Calculated properties

DFT-HSE06 predicts that BaMg2Sb2 (P-3m1, #164) has a cell volume per atom of 32.4 Å3/atom. Experimentally, it has a volume of 31.92 Å³/atom (diffraction).
DFT-r2SCAN predicts that HfP2 (Pnma, #62) has a cell volume per atom of 16.4 Å3/atom.
DFT-r2SCAN gives Cr4GeS8 (F-43m, #216) a calculated density of 3.71 g/cm^3, a decomposition energy (negative if stable) of 19 meV/atom and a cohesive energy per atom of 4.07 eV per atom.
DFT-PBE predicts that TiAl3-type VPt3 has a cell volume per atom of 15.0 Å3/atom. In the lab, it shows a volume of 14.36 Å³/atom (diffraction).
DFT-r2SCAN predicts that Hf6IrPt2 (I4/mmm, #139) has a total magnetic moment per atom of 0.00 μB per atom.
DFT-r2SCAN predicts that TlYSe4 (P4/nbm, #125) has a ΔEf of -1.06 eV per atom.
DFT-r2SCAN gives Ni3SnSi2 (Cmc2_1, #36) a total magnetic moment per atom of 0.00 μB per atom.
r2SCAN+D4 gives C5H10PN (P1) a lattice energy UL of 67.9 kJ mol⁻¹ and a lattice energy without the van der Waals correction of 33.1 kJ mol⁻¹.
DFT-HSE06 predicts that WOsSi (F-43m, #216) has a theoretical band gap Eg of 0.06 eV.
HSEsol predicts that Li2CaGeO4 (I-42m, #121) has a cell volume per atom of 10.5 Å3/atom. Measurements on it find a volume of 10.89 Å³/atom (diffraction).
DFT-HSE06 predicts that KBaLaI6 (Fdd2, #43) has a theoretical minimum vertical gap between the valence and conduction bands of 4.62 eV.
DFT-PBE predicts that LiTiPd2Sb2 (I-42d, #122) has a cell volume per atom of 20.1 Å3/atom.
DFT-PBE predicts that Gd2Pt11 (P6/mmm, #191) has a total magnetic moment per atom of 1.08 μB per atom.
DFT-r2SCAN gives LiAgCr2S4 (Cm, #8) a total magnetic moment per atom of 0.75 μB per atom.
rev-vdW-DF2 gives Ge2H6ICl (Cm, #8) a cell volume per atom of 18.2 Å3/atom.
r2SCAN+U gives CoO (P42/mnm) a calculated density of 4.97 g/cm^3 and a decomposition energy (negative if stable) of 38 meV/atom. In experiments on CoO (phase not stated), the density is 6.45 g/cm³ (cubic).
DFT-r2SCAN predicts that TiMoN2 (P63/mmc) (no spin) has a modulus of rigidity (G) of 198 GPa and a tensile modulus of 494 GPa.
DFT-r2SCAN gives Cu3ScSe3 (R-3, #148) a theoretical band gap Eg of 1.02 eV.
r2SCAN+rVV10 gives SnF4 (I41/amd) a cell volume per atom of 11.6 Å3/atom. When SnF4 (I4/mmm) is measured, the volume is 13.01 Å³/atom (diffraction).
DFT-r2SCAN gives K4ZnAs2 (R-3m) a calculated density of 2.42 g/cm^3, a decomposition energy (negative if stable) of -65 meV/atom and a cohesive energy per atom of 2.11 eV per atom.
r2SCAN+rVV10 with independent particles and HSE06's gap, at long wavelengths predicts that Ba2BiH (P4/nmm) (gap: HSE06, wavelength: 589, thickness: 500) has a long-wavelength refractive index (IPA) of 2.99 and a long-wavelength birefringence in the independent-particle approximation of 0.029.
r2SCAN+rVV10 gives MgCr3O6 (R3, #146) a cell volume per atom of 9.5 Å3/atom.
r2SCAN+U gives K3Ni2F10 (Pmmm, #47) a cell volume per atom of 17.2 Å3/atom.
DFT-r2SCAN predicts that Li4TaO4F (C2/m) has a calculated density of 5.33 g/cm^3, a decomposition energy (negative if stable) of 52 meV/atom and a cohesive energy per atom of 5.40 eV per atom.